Y4Hf3 (I4/mmm) by PET-OMat-S (machine-learned potential) -> lowest optical-branch frequency at the BZ center (negative for an imaginary mode) 30.02 cm⁻¹
Sn$_{2}$NiCoIn$_{2}$ (R3m) by MACE-MPA-0 (machine-learned potential) -> lowest optical-branch frequency at the BZ center (negative for an imaginary mode) 73.07 cm⁻¹
AlPtCoNb (F$\bar{4}$3m) by PBEsol -> density of states within about 0.2 eV of the Fermi energy 0.885 states/eV per atom, avg. Fermi velocity v$_{F}$ 2.532 10⁵ m/s, spin polarization near the Fermi level -50.91 %, largest atomic spin magnetic moment 1.184 μ_B
Mg2ZrHfN4 (P2/m) by PET-OMat-S (machine-learned potential) (remark: without LO-TO splitting) -> highest optical phonon frequency at Γ 641 cm⁻¹
Pb5STe4 (R-3m), +2.25% biaxial strain in the (11-20) plane by r²SCAN -> directional harmonic mean hole mass ⟨1/m$_{h}$*⟩⁻¹ 0.152 mₑ, E(ε) − E(0) 8.129 meV per atom, half-trace of the in-plane stress tensor (compression negative) 1.681 GPa
FeLiBr$_{2}$I$_{2}$ (C2) by HSE06 -> largest atomic spin magnetic moment 3.961 μ_B
Ir$_{2}$FeHf$_{3}$ (P4/mmm) by PBEsol+SOC -> net magnetic moment μ 0.13 μB/atom
GaAlSSe$_{2}$ (Pmm2) by r²SCAN -> formation energy from the elements -0.88 eV/atom
AlGa$_{3}$BN$_{5}$ (R3m) by LDA -> directional harmonic mean hole mass ⟨1/m$_{h}$*⟩⁻¹ 0.575 mₑ
Sr$_{3}$V$_{2}$O$_{8}$ (strontium orthovanadate) (R$\bar{3}$m), (0001) plane strained biaxially by -1.5% by HSE06 -> a 5.558 Å, cell length c 20.26 Å, crystallographic density D$_{x}$ 4.529 g/cm³, avg. NN distance r$_{NN}$ 1.878 Å, distance from strontium to the closest atom in its first coordination shell 2.430 Å, longest Sr–X distance (X = first-shell neighbor) 2.842 Å [experiment: unstrained Sr3V2O8 (R-3m): a = 5.621, c = 20.1 Å (powder X-ray diffraction)]
MnFe2Sn (P4/mmm) by PBEsol (remark: doubtful) -> formation energy from the elements 0.09 eV/atom
TiZrS$_{6}$ (P$\bar{1}$) by HSE06+D3(BJ) -> V/N 18.6 A^3/atom
C$_{10}$H$_{10}$F$_{6}$IN$_{2}$P (C2/m) by SevenNet-0+D3(BJ) (machine-learned potential) -> V/N 12.0 A^3/atom [experiment: volume 12.51 Å³/atom (240 K, diffraction)]
Pb$_{2}$GeO$_{4}$ (lead orthogermanate) (I4/mmm) by RPA@r2SCAN -> formation energy from the elements -1.43 eV/atom
CTe$_{2}$ (carbon ditelluride) (P4$_{2}$/mnm) by GLLB-SC -> directional harmonic mean hole mass ⟨1/m$_{h}$*⟩⁻¹ 0.720 mₑ
SrRuTeO6 (P312) by N12 -> formation energy from the elements -1.53 eV/atom
NbTaN (P4/nmm) by PBEsol -> lowest optical-branch frequency at the BZ center (negative for an imaginary mode) 100.0 cm⁻¹
C14 Cr$_{2}$Ti, (10$\bar{1}$0) plane strained biaxially by -1.5% by r²SCAN -> cell length c 7.668 Å, crystallographic density D$_{x}$ 6.452 g/cm³, avg. NN distance r$_{NN}$ 2.492 Å, distance from titanium to the closest atom in its first coordination shell 2.741 Å, longest Ti–X distance (X = first-shell neighbor) 2.983 Å, strain perpendicular to the (10$\bar{1}$0) plane 1.387 % [experiment: unstrained Cr2Ti (γ2, hexagonal high-temperature form, P63/mmc): a = 4.932, c = 7.961 Å (X-ray diffraction)]
CsPo (F$\bar{4}$3m) by PET-MAD-S 1.6 (machine-learned potential) -> incompressibility 5 GPa
Ti3SiC (Cmcm) by PBEsol -> lowest optical-branch frequency at the BZ center (negative for an imaginary mode) 173.2 cm⁻¹
famatinite Cu$_{3}$SbS$_{4}$ (I$\bar{4}$2m) by PBEsol+D3 -> density of states within about 0.2 eV of the Fermi energy 0.207 states/eV per atom
Cu$_{2}$BeSiTe$_{4}$ (I$\bar{4}$2m) by mBEEF -> V/N 24.7 A^3/atom
LaSnSbO6 (No. 149) by r²SCAN -> calculated bandgap 3.95 eV
AlLuB$_{2}$O$_{6}$ (R$\bar{3}$), (0001) plane strained biaxially by +0.8% by LDA -> calculated direct gap E$_{g}$,dir 5.649 eV
ZnCdS$_{2}$ (Amm2) by PBEsol -> optical reflectivity at a wavelength of 589 nm 29.50 %, real part of the complex refractive index at 589 nm 3.361, optical extinction coefficient at a wavelength of 589 nm 0.230, real part of the complex refractive index at 193 nm 2.260
CrCdTlI$_{6}$ (P312) by vdW-DF2 (remark: doubtful: it includes the strain energy of another functional's geometry) -> formation energy from the elements -0.85 eV/atom
Cd2Be3Te5 (I-4m2) by HSE06 -> calculated direct gap E$_{g}$,dir 2.573 eV
Bi$_{2}$SnBa$_{2}$ (Immm) by MACE-MPA-0 (machine-learned potential) -> Hill-averaged shear modulus G$_{H}$ 13.49 GPa, isotropic Young's modulus in the Voigt–Reuss–Hill (VRH) scheme 35.46 GPa, Poisson's ratio ν$_{H}$ in the Hill approximation 0.315, speed of sound (longitudinal, polycrystalline) 2.668 km s⁻¹, transverse wave speed c$_{T}$ in a polycrystalline solid 1.387 km s⁻¹, Debye temperature derived from elastic moduli 136.9 K
MnCrVGe (F$\bar{4}$3m), under uniaxial strain of -3.6% in the [110] direction by PBEsol (remark: doubtful) -> orbital moment of the most magnetic element 0.011 μ_B, E(ε) − E(0) 12.92 meV per atom, longitudinal stress in uniaxial tension (+) or compression (−) -9.055 GPa
HgCuAgGeTe$_{4}$ (I$\bar{4}$), under uniaxial strain of +0.8% in the [110] direction by PET-OMAD-S (machine-learned potential) -> E(ε) − E(0) 0.227 meV per atom, longitudinal stress in uniaxial tension (+) or compression (−) 0.326 GPa
La$_{2}$RbCsO$_{4}$ (P$\bar{6}$m2), under uniaxial strain of -3% in the [1$\bar{1}$00] direction by rMGGAC -> calculated bandgap 3.58 eV
NiPdPt$_{2}$Co$_{2}$ (P4mm), (001) plane strained biaxially by -0.75% by LDA -> density of states within about 0.2 eV of the Fermi energy 1.146 states/eV per atom, spin polarization near the Fermi level -51.98 %, largest atomic spin magnetic moment 1.846 μ_B